Q: What does PET-OMat-S (machine-learned potential) give for TaMo (Pm-3m)?
A: The energy of formation is -0.2 eV per atom.

Q: What does LAK give for ceria (CeO$_{2}$) (uniaxial strain ε = -1% along [111])?
A: The theoretical band gap is 2.2 eV.
As measured, unstrained CeO2 (Fm-3m) has a band gap of 3.2 eV (approximate value).

Task: estimate the PET-OMAD-S (machine-learned potential) result for ferroelectric lithium tantalate (R3c).
Answer: shear modulus (Hill average) 89.33 GPa, Young's modulus (Hill average) 217.4 GPa, elastic constant C11 229.5 GPa, elastic constant C12 51.26 GPa, elastic constant C13 83.38 GPa and elastic constant C33 266.6 GPa
When it is measured, the shear modulus is 92.02 GPa (trigonal, 298 K, Hill average of measured adiabatic single-crystal elastic constants), the Young's modulus is 200 GPa (approximate value), the C11 is 230 GPa, the C12 is 47 GPa (trigonal, single crystal, constant electric field), the C13 is 83.58 GPa (296 K, ultrasonic velocities) and the C33 is 275 GPa (single crystal, 298 K).

Q: What does r2SCAN meta-GGA give for sodium hexafluoroantimonate (Fm-3m) (uniaxial strain ε = +3% along [111]) (remark: doubtful)?
A: The shortest distance from Na to its first shell of neighbours is 2.252 Å, the longest distance from Na to its first shell of neighbours is 2.252 Å and the mean transverse strain is -1.288 %.

Q: What does GGA-PBE give for GeSiC$_{2}$ (P-4m2)?
A: The mean electron mass is 0.31 electron masses.

Q: What does LAK give for cubic gallium phosphide?
A: The mean electron mass is 0.32 electron masses.
In the lab, GaP (F-43m) shows an electron mass of 0.25 m_e (n-type, cyclotron mass, B along [100], pulsed-field cyclotron resonance).

Q: What does optB88-vdW give for fluorite cadmium fluoride (Fm-3m)?
A: The shear modulus (Hill average) is 25.58 GPa, the Young's modulus (Hill average) is 70.59 GPa, the elastic constant C11 is 167.2 GPa, the elastic constant C12 is 63.05 GPa and the elastic constant C44 is 15.20 GPa.
Experiment gives it a shear modulus of 33.01 GPa (fluorite, 295 K, Hill average of single-crystal constants, ultrasonic pulse), a C11 of 184 GPa (cubic), a C12 of 67 GPa (cubic) and a C44 of 21.75 GPa (fluorite, single crystal, 300 K, ultrasonic).

Q: What does GGA-PBEsol give for hcp ruthenium (P6$_{3}$/mmc) (under 3 GPa pressure)?
A: The volume is 13 Å³ per atom.
Experimentally, Ru (P63/mmc) at ambient pressure has a volume of 13.57 Å³/atom (diffraction).

Q: What does GGA-PBE give for ruthenium dioxide (P4$_{2}$/mnm)?
A: The density of states within about 0.2 eV of the Fermi level is 0.589 states/eV per atom.

Q: What does GGA-PBE give for fluorite-type cobalt disilicide (Fm-3m) (under 8 GPa pressure)?
A: The volume is 12 Å³ per atom.
In the lab, CoSi2 (Fm-3m) at ambient pressure shows a volume of 12.87 Å³/atom (diffraction).

Task: estimate the GGA-PBEsol result for TiMoC (R3m) (remark: doubtful: the cell is unstable against strain in DFT).
Answer: elastic constant C11 350.9 GPa, elastic constant C12 112.3 GPa, elastic constant C13 165.3 GPa, elastic constant C33 313.4 GPa and elastic constant C44 -40.40 GPa

Q: What does GGA-PBEsol give for rock-salt YS (Fm-3m) (+2% uniaxial strain along [110]) (remark: doubtful)?
A: The electron-phonon coupling constant λ is 0.612.

Task: estimate the GGA-PBEsol result for cubic diamond (carbon) (under 8 GPa pressure).
Answer: theoretical band gap 4.1 eV
As measured, C (diamond, Fd-3m) at ambient pressure has a band gap of 5.5 eV (298 K).

Task: estimate the PBE+D3(BJ) result for cadmium chloride (R-3m) (biaxially strained by +1.2% in the (0001) plane).
Answer: lowest optical phonon at the zone centre (negative if imaginary) 125.8 cm⁻¹, mean lattice thermal conductivity at 300 K 2.049 W/(m K), lattice thermal conductivity across the c axis at 300 K 2.679 W/(m K) and mean lattice thermal conductivity at 300 K with a single isotope of each element 2.060 W/(m K)

Task: estimate the GGA-PBEsol result for rhombohedral sodium niobate (R3c).
Answer: elastic constant C44 41.11 GPa, highest zone-centre vibration of the computed cell 905.6 cm⁻¹, Poisson's ratio (Hill average) 0.304, longitudinal speed of sound in a polycrystal 6.422 km/s, transverse speed of sound in a polycrystal 3.405 km/s and elastic Debye temperature 495.5 K

Task: estimate the revPBE result for BeCdSSe (P3m1) ((0001)-plane biaxial strain: -2.25%, cell clamped out of plane).
Answer: mean electron mass 0.17 electron masses